First-principles data

V<sub>4</sub>TiC<sub>5</sub> (space group R-3m, No. 166), at p = 1.5 GPa
functional: PET-MAD-S 1.6 (machine-learned potential)
atomic volume: 9 Å³ per atom

CsKTl<sub>2</sub>Pb<sub>2</sub> (space group P4mm, No. 99)
functional: r2SCAN
atomic volume: 40 Å³ per atom

TaVNi<sub>6</sub> (space group Pmm2, No. 25), +2.4% biaxial strain parallel to (010)
functional: r2SCAN
atomic volume: 12 Å³ per atom

CaPt2AlSn (space group P4/nmm)
functional: PET-MAD-S 1.6 (machine-learned potential)
atomic volume: 21 Å³ per atom

Cd5BeS3Te3 (space group Cm)
functional: r2SCAN
atomic volume: 28 Å³ per atom

Cl (space group Pbca, No. 61), at p = 4 GPa
functional: LDA
atomic volume: 19 Å³ per atom
lab value: Cl (Cmce) at ambient pressure: volume 29.12 Å³/atom (160 K, diffraction)

Ta2Ru (space group P-3m1)
functional: HSE06
atomic volume: 16 Å³ per atom

Ag3Cu4 (space group I4/mmm)
functional: PET-OMat-S (machine-learned potential)
atomic volume: 14 Å³ per atom

C32H16O6 (space group P21/c), at 3 GPa
functional: r2SCAN+D3(BJ)
atomic volume: 9 Å³ per atom
lab value: C32H16O6 (P21/c) at ambient pressure: volume 10.56 Å³/atom (diffraction)

CoNi<sub>3</sub> (space group I4/mmm, No. 139)
functional: PBEsol
atomic volume: 10 Å³ per atom

C4H6N4O3Se2 (space group P-1)
functional: r2SCAN+D3(BJ)
atomic volume: 11 Å³ per atom

AuAg<sub>3</sub> (space group Pmm2, No. 25)
functional: PBEsol
atomic volume: 17 Å³ per atom

Ag<sub>10</sub>Au<sub>2</sub>AlIn<sub>3</sub> (space group Pmmm, No. 47)
functional: MACE-MPA-0 (machine-learned potential)
atomic volume: 19 Å³ per atom

Ti<sub>2</sub>CN (space group C2/m, No. 12), under uniaxial strain of -1.5% in the [100] direction
functional: PBEsol
atomic volume: 10 Å³ per atom

Mn<sub>3</sub>Pt (space group P6<sub>3</sub>/mmc, No. 194)
functional: LDA
atomic volume: 11 Å³ per atom
lab value: Mn3Pt (Pm-3m): volume 14.08 Å³/atom (diffraction)

Mo2ZnC (space group R-3m)
functional: r2SCAN
atomic volume: 13 Å³ per atom

SrCu<sub>2</sub>SbF<sub>8</sub> (space group P-1, No. 2)
functional: SevenNet-l3i5 (machine-learned potential)
atomic volume: 15 Å³ per atom

tetragonal WO3 (space group P4/ncc), -1.5% uniaxial strain along [001]
functional: PET-OMAD-S (machine-learned potential)
atomic volume: 14 Å³ per atom
lab value: unstrained WO3 (P4/ncc): volume 13.74 Å³/atom (diffraction)

Zr<sub>6</sub>PdSe<sub>2</sub> (space group P-62m, No. 189), at p = 5 GPa
functional: PET-MAD-S 1.6 (machine-learned potential)
atomic volume: 19 Å³ per atom

Al<sub>3</sub>B<sub>3</sub>Sb<sub>4</sub>As<sub>2</sub> (space group P3m1, No. 156), -2.4% biaxial strain parallel to (0001)
functional: PET-OMAD-S (machine-learned potential)
atomic volume: 21 Å³ per atom

Ta<sub>4</sub>VW (space group Pmmm, No. 47)
functional: PBEsol
atomic volume: 17 Å³ per atom

BaMgCu<sub>2</sub>P<sub>2</sub> (space group P-3m1, No. 164), +1.5% biaxial strain parallel to (10-10)
functional: PBEsol
atomic volume: 19 Å³ per atom

Pb<sub>2</sub>HfSnO<sub>6</sub> (space group Fm-3m, No. 225)
functional: LDA
atomic volume: 14 Å³ per atom

Ta5VRhSb (space group Pmm2)
functional: PBEsol
atomic volume: 17 Å³ per atom